DFT results

CaGa2Sn (space group Pnma), Ge substituting for Sn, 1 in 8 by r2SCAN meta-GGA => unit cell dimension a 7.258 angstrom, b 4.569 angstrom, length of lattice vector c 11.26 angstrom, avg. dopant–NN distance (5 neighbors) 2.685 angstrom, relative variation of the volume per atom -1.233 %
IrF4 (space group Fdd2) by HSE06 hybrid DFT => unit cell dimension a 9.278 angstrom, b 9.640 angstrom, length of lattice vector c 6.031 angstrom, theoretical density 6.606 g cm⁻³, average nearest-neighbor distance 1.902 angstrom, shortest nearest-neighbor distance 1.840 angstrom [lab value: a = 9.64 Å (296 K, X-ray powder diffraction, on the paper's own axes)]
AgHgSBr (space group Pmma), As substituting for S, 1 in 8 by r2SCAN meta-GGA => unit cell dimension a 9.839 angstrom, b 4.558 angstrom, length of lattice vector c 9.820 angstrom, avg. dopant–NN distance (4 neighbors) 2.538 angstrom, relative variation of the volume per atom 1.270 %
Ta4In (space group I4/m) by r2SCAN meta-GGA => unit cell dimension a 7.332 angstrom, length of lattice vector c 3.495 angstrom, theoretical density 14.82 g cm⁻³, average nearest-neighbor distance 2.850 angstrom, shortest nearest-neighbor distance 2.825 angstrom
RhCo2NiAl4 (space group R-3m), Pb substituting for Al (8-fold site), 25% Pb by r2SCAN meta-GGA => unit cell dimension a 4.127 angstrom, length of lattice vector c 22.57 angstrom, avg. dopant–NN distance (8 neighbors) 2.758 angstrom, relative variation of the volume per atom 14.60 %
Mg8Pd2Sn3 (space group Cmmm) by r2SCAN meta-GGA => unit cell dimension a 8.819 angstrom, b 13.71 angstrom, length of lattice vector c 4.783 angstrom
ordered Hf0.5Ti3.5AlN3 (space group P3m1), carbon incorporated on the nitrogen sublattice (site 2 of 6), 4.17% C doping by r2SCAN meta-GGA => unit cell dimension a 3.008 angstrom, length of lattice vector c 23.62 angstrom, avg. dopant–NN distance (6 neighbors) 2.098 angstrom, relative variation of the volume per atom 0.155 %
CdGePAs (space group Cc) by HSE06 hybrid DFT => unit cell dimension a 8.307 angstrom, b 8.306 angstrom, length of lattice vector c 6.874 angstrom, theoretical density 5.066 g cm⁻³, average nearest-neighbor distance 2.420 angstrom, mean separation ⟨d⟩ between germanium and its 4 closest neighbors 2.389 angstrom
omega-phase Ti, substitutional aluminum (14-fold site), on 1 of 36 sublattice sites by r2SCAN meta-GGA => unit cell dimension a 4.559 angstrom, length of lattice vector c 2.817 angstrom, avg. dopant–NN distance (14 neighbors) 2.957 angstrom, relative variation of the volume per atom -0.636 %
SrCl4 (space group P-1) by r2SCAN meta-GGA => unit cell dimension a 5.322 angstrom, length of lattice vector c 7.861 angstrom
Mg3Sc3CuGe2 (space group P31m), antimony incorporated on the germanium sublattice, on 1 of 6 sublattice sites by r2SCAN meta-GGA => unit cell dimension a 7.035 angstrom, length of lattice vector c 4.051 angstrom, avg. dopant–NN distance (9 neighbors) 2.941 angstrom, relative variation of the volume per atom 1.894 %
Fe6CoNi5 (space group P4/mmm), Ru substituting for Co, 1 in 4 by DFT (PBEsol) => unit cell dimension a 3.504 angstrom, length of lattice vector c 10.55 angstrom, avg. dopant–NN distance (12 neighbors) 2.504 angstrom, relative variation of the volume per atom 0.346 %